formula	symmetry	case	method	remark	result	lab value
Ga₃As₂Sb	No. 157	(101̄0) surface plane, 6.2 Å film	TASK	-	electron affinity 4.0 eV	-
Ag₃ZrSc₄	No. 123	V_Zr× center, 32-atom cell	hybrid DFT (HSE06)	-	density of states within about 0.4 eV of the Fermi level 0.789 states/eV per atom	-
MoLa₂O₆	No. 142	W_Mo center, 1 in 4	r2SCANh	-	calculated widest gap near the Fermi level 3.897 eV; calculated gap between filled and empty levels 3.897 eV	MoLa2O6 (I41/acd): optical gap 3.65 eV (at an unstated temperature, by reflection spectroscopy, on a powder)
RuV₈	No. 139	(110) surface plane, 18.8 Å film	hybrid DFT (HSE06)	-	calculated band gap 0.0 eV	-
Rh2CuGe	Fm-3m	Ir substituting for Rh, 1 in 16	r2SCAN+rVV10	-	substitution energy 0.6 eV	-
Sr6ZnIn	C2/m	neutral Sr-on-In antisite, 32-atom cell	DFT (r2SCAN)	doubtful: the average over energy may be far from the value at the Fermi level itself, and can even change the other way	density of states within about 0.4 eV of the Fermi level 0.960 states/eV per atom	-
Y3PdIn2Al3	P31m	neutral H interstitial, 27-atom cell	r2SCAN+rVV10	-	density of states within about 0.4 eV of the Fermi level 0.307 states/eV per atom	-
V₂InYO₈	No. 119	(100) surface plane, 3.5 Å film	r2SCAN+D3(BJ)-ATM	-	ionization energy 7.5 eV	-